First-principles data

formula & symmetry & method & result & lab value \\
\hline
Li8Mn3Si4O15 & Cm & r2SCAN+U & bulk elastic modulus 80 GPa & - \\
BiTeS4 & P1 & r2SCAN+rVV10 & formation energy from the elements -0.13 eV/atom & - \\
Ni$_{2}$NbO$_{5}$ & Pbcn & HSE06 & formation energy from the elements -1.93 eV/atom & - \\
wurtz-stannite Ag$_{2}$CdSiS$_{4}$ & - & r2SCAN+rVV10 & cell volume per atom 21.9 Å3/atom & - \\
Ni$_{2}$Ge$_{3}$O$_{8}$ & R$\bar{3}$m & r2SCAN+U & largest atomic magnetic moment 1.69 Bohr magnetons; volume magnetization μ$_{0M}$ 0.00 T; energy of the lowest non-ferromagnetic order relative to the ferromagnetic state -85.3 meV per magnetic atom & - \\
InGa$_{2}$AlO$_{6}$ & Pbca & r2SCAN & cell volume per atom 11.4 Å3/atom & - \\
AgAlTi$_{2}$O$_{6}$ & Pbam & r2SCAN & cell volume per atom 11.8 Å3/atom & - \\
hexagonal bismuth phosphate & P3$_{1}$21 & HSE06 & calculated direct gap E$_{g}$^dir 5.90 eV; calculated E$_{g}$ (with SOC) 4.94 eV & BiPO4 (P21/c): band gap 3.87 eV (powder, diffuse reflectance) \\